Simulation summary

Compound & Symmetry & System & Functional & Remark & Result & observed \\
\hline
TiSn$_{2}$S$_{6}$ & - & two-dimensional (2D) nanosheet & WC & doubtful: it includes the strain energy of another functional's geometry & formation enthalpy -0.7 eV/atom & - \\
PbSb2O6 & P-31m & +0.8% biaxial strain in the (10-10) plane & rev-vdW-DF2 & - & electron band mass 0.39 m0 & - \\
PtSe2 & - & sheet & r2SCAN & - & valence band maximum below the vacuum level 6.0 eV & - \\
LaRe$_{3}$Si$_{2}$ & No. 191 & +3% biaxial strain in the (0001) plane, other dimensions held & PBEsol & - & avg. in-plane stress (+ = tension) 12.28 GPa & - \\
GeSi5 & Imm2 & +2% uniaxial strain along [001] & GFN1-xTB (tight binding) & - & calculated band gap E$_{g}$ 0.4 eV & - \\
Ga$_{3}$AlN$_{2}$P$_{2}$ & No. 8 & -2.4% uniaxial strain along [010] & r2SCAN & - & distance from P to its farthest first-shell neighbor 2.342 Å; strain averaged over the two transverse directions 0.579 % & - \\
WMoTe$_{4}$ & - & two-dimensional (2D) nanosheet, +1.6% biaxial strain in its plane & Stillinger-Weber (force field) & - & total energy per atom referenced to zero strain 5.982 meV atom⁻¹; average in-plane stress (tensile positive) 1.575 N/m & - \\
H2SeO4 & P212121 & +0.5% uniaxial strain along [010] & rev-vdW-DF2 & - & cell volume per atom 11 Å³ per atom & unstrained H2SeO4 (P212121): volume = 11.54 Å³/atom (diffraction) \\
CoPt$_{3}$Ni$_{2}$ & No. 10 & - & PET-OMat-S (machine-learned potential) & without LO-TO splitting & highest Γ-point phonon frequency 237 cm⁻¹ & - \\
MnNbAs$_{2}$ & No. 164 & - & PET-OMat-S (machine-learned potential) & without LO-TO splitting & highest Γ-point phonon frequency 251 cm⁻¹ & - \\
FeIrMn$_{2}$ & No. 225 & +0.5% uniaxial strain along [001] & PBE & - & total magnetic moment per atom 1.8 μB/atom & - \\
Li$_{3}$ZnSn & No. 160 & +3.6% uniaxial strain along [0001] & PBE & - & length of lattice vector a 4.550 Å; lattice constant c 14.71 Å; ρ 3.869 g/cc; mean nearest-neighbour (NN) spacing 2.771 Å; shortest Zn nearest-neighbour distance 2.740 Å; distance from Zn to its farthest first-shell neighbor 3.332 Å & - \\
B$_{4}$NP$_{2}$As & No. 38 & at 4 GPa & GFN1-xTB (tight binding) & - & cell volume per atom 11 Å³ per atom & - \\
GeSi3 & P21/m & at 3 GPa & HSE03 & - & calculated band gap E$_{g}$ 0.7 eV & - \\
CoPdNi & No. 156 & +1.5% biaxial strain in the (11-20) plane & PBEsol & - & cell volume per atom 12 Å³ per atom & - \\
Pt$_{7}$Sb & No. 225 & - & GFN1-xTB (tight binding) & - & elastic stiffness coefficient c$_{11}$ 201.6 GPa; elastic stiffness coefficient c$_{12}$ 237.5 GPa; elastic stiffness coefficient c$_{44}$ -23.33 GPa & - \\
InGaAl2O6 & R3 & - & PBEsol & - & minimum optical phonon frequency ω$_{min}$ at the Γ point (imaginary modes negative) 160.0 cm⁻¹; direction-averaged optical dielectric constant 3.994; n$_{∞}$ (orientational average) 1.998; double refraction (n$_{e}$ − n$_{o}$) -0.048 & - \\
ZrHfO$_{4}$ & No. 65 & - & GW (G0W0 from PBE) & - & calculated band gap E$_{g}$ 5.3 eV & - \\
WMoSSe3 & P3m1 & -2.25% biaxial strain in the (0001) plane & PBE+D3(BJ) & - & electron band mass 0.43 m0 & - \\
SiTa & No. 119 & - & LDA & - & DOS within ~0.2 eV of E$_{F}$ 0.508 states/eV per atom & - \\
InGa3Al2N6 & P3m1 & -2.25% biaxial strain in the (0001) plane & PBEsol & - & length of lattice vector a 3.138 Å; lattice constant c 15.93 Å; ρ 5.648 g/cc; mean nearest-neighbour (NN) spacing 1.921 Å; shortest N nearest-neighbour distance 1.862 Å; distance from N to its farthest first-shell neighbor 2.159 Å & - \\
Ga3AlSb4 & Amm2 & +2% uniaxial strain along [010], other dimensions held & PBE0@PBE & - & calculated band gap E$_{g}$ 1.5 eV & - \\
VNiGeSi & No. 31 & - & PBE & doubtful: it includes the strain energy of another functional's geometry & formation enthalpy -0.2 eV/atom & - \\
La$_{2}$PbZrO$_{6}$ & No. 148 & - & PBEsol & - & elastic stiffness coefficient c$_{13}$ 43.38 GPa; elastic stiffness coefficient c$_{33}$ 116.4 GPa; elastic stiffness coefficient c$_{44}$ 38.63 GPa; Poisson's ratio ν$_{H}$ in the Hill approximation 0.297; longitudinal wave speed c$_{L}$ in a polycrystal 4.724 km/s; v$_{t}$ (polycrystal) 2.540 km/s & - \\
B2 PbSe & - & - & rev-vdW-DF2 & - & ρ 8.964 g/cc; mean nearest-neighbour (NN) spacing 3.253 Å; length of lattice vector a 3.756 Å; closest interatomic contact involving lead 3.253 Å & PbSe (Fm-3m): density = 8.15 g/cm³ (300 K) \\
AlB$_{5}$P$_{6}$ & No. 187 & - & PBE+D3(BJ) & - & minimum optical phonon frequency ω$_{min}$ at the Γ point (imaginary modes negative) -433.5 cm⁻¹ & - \\
MoRe$_{2}$O$_{9}$ & No. 123 & -2% biaxial strain in the (100) plane & PBEsol & - & calculated band gap E$_{g}$ 0.0 eV & - \\
AuSbS$_{2}$ & No. 12 & - & LDA & - & calculated band gap E$_{g}$ 0.0 eV & - \\
FeNiTi$_{2}$O$_{6}$ & No. 146 & +2% biaxial strain in the (0001) plane & PBE & - & cell volume per atom 11 Å³ per atom & - \\
MnFe$_{3}$ & No. 12 & +1.5% uniaxial strain along [001] & PBE & - & calculated band gap E$_{g}$ 0.0 eV & - \\
RbKCl$_{2}$ & No. 123 & +1% uniaxial strain along [100] & MACE-MPA-0 (machine-learned potential) & - & total energy per atom referenced to zero strain 0.255 meV atom⁻¹; σ$_{uniaxial}$ (tensile > 0) 0.235 GPa & - \\
MnFe2PdNi2 & Cm & -1.2% biaxial strain in the (001) plane & PBEsol & - & calculated band gap E$_{g}$ 0.0 eV & - \\